Within BEEF-vdW, a Bi atom occupying a vanadium lattice site in L12 VCo3 (1 out of 8) is found to have a substitution energy E_sub of 2.8 eV.
a (11-20)-oriented Co4PdNi surface in P-6m2 (slab thickness = 3.8 Å) was studied in PBEsol+DMFT, where its max. long-lived d moment (PM state) equals 1.678 μ_B, its largest instantaneous d-shell magnetic moment equals 1.912 μ_B and its quasiparticle mass enhancement factor m*/mb equals 4.893.
In6P2As3Sb in Pmm2 was studied in PET-OMAD-S (machine-learned potential), where its V/N equals 28 Å3/atom.
Within PBEsol, Ba3SrIn4P4 in I4mm is found to have a N(E) within ~0.4 eV of EF of 0.332 states/eV per atom, a Hill shear modulus of 20.26 GPa, an E_Hill of 51.09 GPa, a maximum zone-centre phonon frequency ω_max of the modelled cell of 309.1 cm-1, an alloy formation enthalpy from the P4/nmm parent compounds SrInP and BaInP of 8.439 meV/atom and a Poisson's ratio from the Hill-averaged bulk and shear moduli of 0.261.
Within PBEsol+D3(BJ), AgCuAlGaSe4 in Pm is found to have a formation energy of -0.4 eV per atom.
Mg3HfMn2N6 in C2/m was studied in PBEsol (remark: not the ground state), where its V/N equals 10 Å3/atom.
Within r2SCAN+D3(BJ), a (100)-oriented Ga2AlNP2 surface in I-4m2 (slab thickness = 3.6 Å) is found to have a specific surface energy of 0.8 J/m².
1T-TiTe2 in P-3m1 was studied in HSE06+D3(BJ), where its calculated bandgap energy equals 0.0 eV. Experimentally, it has a band gap of 0 eV (metallic, no gap).
CaBi2O4 in Fdd2 was studied in r2SCAN, where its calculated lowest direct band-gap energy E_dir equals 1.790 eV.
Within r2SCAN, the (10-10) surface of Zr2NiP2 in P63/mmc (13.0 Å film) is found to have an average distance from each atom to its closest neighbor of 2.412 Å, an extent of the slab's atomic coordinates along the surface normal of 11.62 Å and a shortest interatomic distance d_min of 2.090 Å.
The (100) surface of Au3Sn4 in C2/m (7.5 Å film) was studied in PBEsol, where its workfunction equals 4.4 eV.
Within HSE03, the (010) surface of YScFe2CGe2 in Cm (7.7 Å film) is found to have a magnetization M of 0.6 μB per atom.
Neutral Co on the Ta site in TaCo7 in Fm-3m (32-atom cell, Ta-rich growth conditions) was studied in OFR2 (remark: doubtful: it includes the strain energy of another functional's geometry), where its ΔEf equals 0.6 eV.
HfWMo2Si8 in Cmmm was studied in BLYP, where its N(E) within ~0.4 eV of EF equals 0.220 states/eV per atom.
Within AM05, a (11-20)-oriented Ga3AlPAs3 surface in P3m1 (slab thickness = 4.0 Å) (remark: doubtful: it includes the strain energy of another functional's geometry) is found to have a specific surface energy of 0.5 J/m².
Nb2BGe in P6_3/mmc was studied in PBEsol, where its N(E) within ~0.4 eV of EF equals 0.442 states/eV per atom.